Simulation summary

cubic Al1 Hf1 Ir1 Zn1 [F4̄3m, no. 216] by r²SCAN → net moment 0.00 μB/atom
LaMnHfO5 [P1] by r²SCAN+U → calculated band gap 1.29 eV
orthorhombic Co1 Tc1 Th1 [Imma, no. 74] by r²SCAN → energy of formation -0.11 eV/atom
tetragonal C3 Mn1 Th2 Y1 [P4/mmm, no. 123] by r²SCAN → density 8.41 g/cm³, energy above competing phases 49 meV/atom, cohesive energy 6.39 eV/atom, states at Fermi level 0.42 per eV per atom
trigonal Be1 Bi2 Sn1 [P3m1, no. 156] by r²SCAN+rVV10 → net moment 0.00 μB/atom
orthorhombic Al2 Mg1 N4 Si1 [Pmn2₁, no. 31], (120) slab by r²SCAN+rVV10 → surface energy 2.43 J/m2
trigonal Li5 Mg1 Sb1 Te2 [P3m1, no. 156], (112̄0) slab by r²SCAN+rVV10 → surface energy 0.54 J/m2
monoclinic Ca3 Mo1 O5 [C2/m, no. 12] by r²SCAN → volume 13.3 Å³/atom
monoclinic Bi2 S6 Sn1 Zr1 [P2₁/m, no. 11] by r²SCAN+rVV10 → energy of formation -0.87 eV/atom
Hf2PNSe [P-3m1] by r²SCAN+rVV10 → density 9.07 g/cm³, energy above competing phases 50 meV/atom, cohesive energy 6.49 eV/atom, states at Fermi level 0.17 per eV per atom
ZnCo4Fe6GeO16 [Cm] by r²SCAN+U → density 5.34 g/cm³, energy above competing phases 33 meV/atom
orthorhombic Bi1 P1 Ta7 [Amm2, no. 38] by r²SCAN+rVV10 → volume 18.4 Å³/atom
TaReB4 [P-6m2] by r²SCAN → net moment 0.00 μB/atom
tetragonal Ga1 Li5 S4 [P4̄2m, no. 111] by r²SCANh → calculated band gap 3.37 eV
rhombohedral Cu1 Ga2 Rh1 S5 [R3m, no. 160] by r²SCAN+rVV10 → volume 18.5 Å³/atom
triclinic B2 Cl1 O4 Pr1 [P1̄, no. 2] by r²SCAN+rVV10 → shear modulus 41.3 GPa
hexagonal Al3 Ca1 P3 [P6₃mc, no. 186] by r²SCAN → density 2.40 g/cm³, cohesive energy 4.12 eV/atom
Te4SO4 [P-1], no spin by r²SCAN+rVV10 → volume 21.5 Å³/atom
SrMnGeO5 [Pbam] by r²SCAN+U → density 5.29 g/cm³, energy above competing phases 17 meV/atom
tetragonal As1 Au3 Se4 [I4̄2m, no. 121], (101) slab by r²SCAN+D4 → surface energy 0.08 J/m2
hexagonal iron(III) fluoride [P6₃/mmc, no. 194] by r²SCAN+U → shear modulus 54 GPa, Young's modulus 140 GPa
tetragonal B1 Li1 O4 Si1 [I4̄, no. 82] by r²SCAN → energy of formation -2.77 eV/atom
monoclinic Cd2 Cu2 O5 [C2/c, no. 15] by r²SCAN → calculated band gap 0.74 eV
cubic La3 Sn1 [Pm3̄n, no. 223] by r²SCAN → volume 33.8 Å³/atom; vs lab value: La3 Sn1 (Pm-3m): volume = 33.65 Å³/atom (diffraction)